First-principles data

Within HSE06, GeSi₂ in #180 is found to have a volume of 16.2 Å³/atom.

Al₆Zn₂Zr₃Hf in #160 was studied in r2SCAN, where its electronic density of states near the Fermi level (within about 0.4 eV) equals 0.460 states/eV per atom.

Within HSE06+D3, CSe2 in P42/mnm (at 4 GPa) (remark: without LO-TO splitting) is found to have a highest Γ-point phonon frequency of 1313 cm^-1.

CuMn₄C₂As in #187 was studied in PET-OMat-S (machine-learned potential), where its compression modulus equals 160 GPa.

Within MACE-MPA-0 (machine-learned potential), Au₂Ta in #191 is found to have a Hill shear modulus of 56.31 GPa, a Young's modulus (Voigt–Reuss–Hill average) of 155.8 GPa, a single-crystal elastic constant C11 of 358.6 GPa, a single-crystal elastic constant C12 of 213.8 GPa, a single-crystal elastic constant C13 of 131.4 GPa and a single-crystal elastic constant C33 of 349.8 GPa.

Within RPA@r²SCAN, NiLaO₃ in #221 is found to have an E_form of -2.33 eV atom⁻¹.

Within r²SCAN+rVV10, Mn₂Ba₃O₃S₄ in #173 (remark: doubtful: it includes the strain energy of another functional's geometry) is found to have an E_form of -2.12 eV atom⁻¹.

Within SCAN+rVV10, AuRhFe in #129 is found to have a net magnetic moment μ of 1.13 μ_B/atom.

Within AM05, Bi₆AgCo in #148 is found to have an electronic density of states near the Fermi level (within about 0.2 eV) of 0.688 states/eV per atom.

Within AM05, AlCu₂Pd in #123 (remark: doubtful: it includes the strain energy of another functional's geometry) is found to have an E_form of -0.42 eV atom⁻¹.

Within BEEF-vdW, VTi₃Se₃Te₅ in #156 is found to have a net magnetic moment μ of 0.08 μ_B/atom.

CdCaOS in #186 (+1.5% uniaxial strain along [0001]) was studied in MN12-SX, where its calculated direct gap E_g,dir equals 2.619 eV.

CuAsSe₄ in #12 was studied in r²SCAN+D3(BJ), where its volume equals 19.6 Å³/atom.

In the lab, Li3Tl (Fm-3m) shows a volume of 18.55 Å³/atom (diffraction). Li3Tl in Fm-3m was studied in TM, where its volume equals 17.5 Å³/atom.

BaSe2Mo2O11 in Cmc21 (+1.5% biaxial strain in the (010) plane) was studied in r2SCAN, where its effective mass of electrons equals 2.23 m_e.

BeCu2HfTe4 in I-4 was studied in r2SCAN, where its calculated E_gap equals 1.01 eV.

Within MS0, CdI2-type NiO₂ (remark: doubtful: it includes the strain energy of another functional's geometry) is found to have an E_form of -1.00 eV atom⁻¹.

MgZrSe2 in P63/mmc was studied in GW (G0W0 from r²SCAN), where its calculated direct gap E_g,dir equals 1.281 eV.

C₅H₅BO₄ in #14 (-1.2% biaxial strain in the (001) plane) was studied in TM, where its calculated E_gap equals 2.53 eV.

Within PBEsol, HfTiP in P-62m is found to have a compression modulus of 176 GPa.

Within r²SCAN+SOC, NbBaS₃ in #221 (+1.5% biaxial strain in the (001) plane, other dimensions held) is found to have a calculated E_gap of 0.00 eV.

Within PBEsol, NbCrPt14 in P-1 is found to have an electronic density of states near the Fermi level (within about 0.4 eV) of 1.035 states/eV per atom, a spin polarization P close to the Fermi level of 16.28 % and a largest single-site spin moment (m_max) of 2.212 μ_B.

AgNi2AlTe4 in I-42m (on the lattice of AgZn2AlTe4) was studied in MACE-MPA-0 (machine-learned potential), where its single-crystal elastic constant C44 equals 22.42 GPa, its Poisson's ratio (Voigt–Reuss–Hill average) equals 0.247, its v_L (polycrystal) equals 3.233 km/s, its transverse acoustic velocity v_T in polycrystalline form equals 1.874 km/s and its θ_D from elastic constants equals 197.7 K.

Within AM05, In₂Cu₃Sb in #123 is found to have a volume of 17.3 Å³/atom.